Formula  Symmetry  System  Functional  Result  measured
Si3Ge2Sn  P3m1  neutral Si-site vacancy (VSi) (next to 3 Si and 1 Sn), 24-atom host supercell  DFT (PBEsol)  density of states within about 0.4 eV of the Fermi level 0.275 states/eV per atom  -
Si3C  P-4m2  -  PBE+D4  density of states within about 0.4 eV of the Fermi level 0.117 states/eV per atom  -
SnGe2Si7C2  Cm  -  DFT (PBEsol)  density of states within about 0.4 eV of the Fermi level 0.131 states/eV per atom  -
SnGe2WO8  Cmm2  Ga-on-Ge substitution (GaGe) (site 2 of 2), on 1 of 4 sublattice sites  DFT (PBE)  density of states within about 0.4 eV of the Fermi level 0.204 states/eV per atom  -
ZrTaW2Si8  C222  -  DFT (PBE)  density of states within about 0.4 eV of the Fermi level 0.338 states/eV per atom  -
Nb2CN  R-3m  Ti-on-Nb substitution (TiNb), doped with 12.5% titanium  AM05  density of states within about 0.4 eV of the Fermi level 0.320 states/eV per atom  -
magnesium silver antimonide  I-4m2  at a (001) biaxial strain of +1.2%  PBE+D3(BJ)  density of states within about 0.4 eV of the Fermi level 0.165 states/eV per atom  -
NbWSe2Te2  P-6m2  Sb-on-W substitution (SbW), on 1 of 4 sublattice sites  optB88-vdW  density of states within about 0.4 eV of the Fermi level 0.634 states/eV per atom  -
epsilon-Ti2N  P42/mnm  -  DFT (PBEsol)  density of states within about 0.4 eV of the Fermi level 0.517 states/eV per atom  -
AlB2-type yttrium diboride  P6/mmm  neutral B interstitial (B_i), -1% biaxial strain in the (0001) plane, 36-atom supercell  DFT (r2SCAN)  density of states within about 0.4 eV of the Fermi level 0.275 states/eV per atom  -
CoTi  Pm-3m  -  DFT (PBEsol)  density of states within about 0.4 eV of the Fermi level 1.090 states/eV per atom; spin polarisation near the Fermi level 12.42 %; shear modulus (Hill average) 52.55 GPa; Young's modulus (Hill average) 143.6 GPa; elastic constant C11 229.3 GPa; elastic constant C12 153.9 GPa  shear modulus = 54 GPa, Young's modulus = 143 GPa, C11 = 203 GPa (rectangular parallelepiped resonance), C12 = 129 GPa (rectangular parallelepiped resonance)
ordered W0.5Mo0.5N  P63/mmc  neutral Mo-site vacancy (VMo), 32-atom host supercell  DFT (LDA)  density of states within about 0.4 eV of the Fermi level 0.377 states/eV per atom  -
ZrNbCN  P4/mmm  V substituting for Zr, 12.5% V  DFT (PBEsol)  density of states within about 0.4 eV of the Fermi level 0.399 states/eV per atom  -
Mg2PdAg  P4/mmm  -  DFT (PBEsol)  density of states within about 0.4 eV of the Fermi level 0.350 states/eV per atom  -
Ti3W3Al2C4  P-3m1  -  DFT (PBEsol)  density of states within about 0.4 eV of the Fermi level 0.421 states/eV per atom  -
Ni4BiAs3P4  P1  -  AM05  density of states within about 0.4 eV of the Fermi level 0.323 states/eV per atom  -